Simulation summary

Experiment gives RbI (Fm-3m) a volume of 49.47 Å³/atom (diffraction). When CsCl-type rubidium iodide is calculated with PBEsol, the volume per atom is 41.4 Å3/atom. We ran optB88-vdW on trigonal NbS2 (niobium disulphide) [P-3m1, #164] (biaxial ε_∥ = +3%, (0001) plane) and found that its volume per atom is 20.6 Å3/atom. When orthorhombic yttrium iron gallium germanide YFe6Ga2Ge4 [Cmcm, #63] is calculated with PBE, the volume per atom is 14.0 Å3/atom. Experimentally, Se (P3221) has a volume of 27.26 Å³/atom (diffraction). When trigonal selenium is calculated with PET-OMat-S (machine-learned potential), the volume per atom is 29.9 Å3/atom. When tetragonal ordered Zr0.5Ti0.5N [P4/mmm, #123] (6 GPa) is calculated with PET-OMAD-S (machine-learned potential), the volume per atom is 10.4 Å3/atom. We ran PBE on double perovskite Ba2LaIrO6 [R-3, #148] (biaxial ε_∥ = +2.4%, (0001) plane) and found that its volume per atom is 16.5 Å3/atom. When monoclinic CoNi7Si3Ge [Pm, #6] (uniaxial strain ∥ [001]: +2.4%) is calculated with PET-OMat-S (machine-learned potential), the volume per atom is 11.2 Å3/atom. When HfO2 (P21/c) is measured, the volume is 11.53 Å³/atom (diffraction). When rutile HfO2 [P42/mnm] is calculated with r2SCAN, the volume per atom is 12.4 Å3/atom.